compound & case & functional & remark & cell volume per atom [Å³ per atom] & experiment \\
\hline
eitelite Na$_{2}$Mg(CO$_{3}$)$_{2}$ & on the r2SCAN structure & AFQMC & in a supercell of 11 atoms, carried to the infinite crystal by the RPA & 10.4 & volume 10.52 Å³/atom (diffraction) \\